Benchmark for hexagonal MgB2

### Thermal expansion at 300 K
| source | value | notes |
|---|---|---|
| r²SCAN, quasi-harmonic to first order | 8.5 10⁻⁶/K | calculated |
| PET-OMAD-S (machine-learned potential) | 5.21 10⁻⁶/K | calculated |
| LDA | 7.828 10⁻⁶/K | calculated |
| PBEsol, quasi-harmonic to first order | 8.6 10⁻⁶/K | calculated |
| r2SCAN | 8.8 10⁻⁶/K | calculated |
| PBEsol | 8.231 10⁻⁶/K | calculated |
| expt. | 8.3 10⁻⁶/K | 298 K, approximate value |
| expt. | 8.1 10⁻⁶/K | - |

### Debye temperature
| source | value | notes |
|---|---|---|
| PBE | 1025 K | calculated |
| PBE0 | 1067 K | calculated |
| LDA | 1064 K | calculated |
| PET-OMAD-S (machine-learned potential) | 1045 K | calculated |
| r²SCAN+D4 | 1055 K | calculated |
| PBEsol | 1052 K | calculated |
| r2SCAN | 1068 K | calculated |
| rev-vdW-DF2 | 1012 K | calculated |
| r²SCAN+rVV10 | 1046 K | calculated |
| LAK | 1060 K | calculated |
| RPBE | 991 K | calculated |
| HSE06 | 1066 K | calculated |
| optB88-vdW | 1002 K | calculated |
| HSEsol | 1074 K | calculated |
| expt. | 1050 K | calorimetric, specific heat |

### Volume
| source | value | notes |
|---|---|---|
| BLYP | 9.76 Å³/atom | calculated |
| MACE-MPA-0 (machine-learned potential) | 9.461 Å³/atom | calculated |
| PET-OMAD-S (machine-learned potential) | 9.479 Å³/atom | calculated |
| r²SCAN-L | 9.426 Å³/atom | calculated |
| SCAN+rVV10 | 9.442 Å³/atom | calculated |
| HSEsol | 9.41 Å³/atom | calculated |
| HSE06 | 9.52 Å³/atom | calculated |
| revPBE+D3(BJ) | 9.235 Å³/atom | calculated |
| PBEsol | 9.48 Å³/atom | calculated |
| PET-OMATPES (a learned potential that was trained on r²SCAN), at its own relaxed structure and not DFT's | 9.54 Å³/atom | calculated |
| r2SCAN | 9.548 Å³/atom | calculated |
| PBE | 9.608 Å³/atom | calculated |
| revTPSS | 9.51 Å³/atom | calculated |
| SevenNet-l3i5 (machine-learned potential) | 9.617 Å³/atom | calculated |
| expt. | 9.68 Å³/atom | diffraction |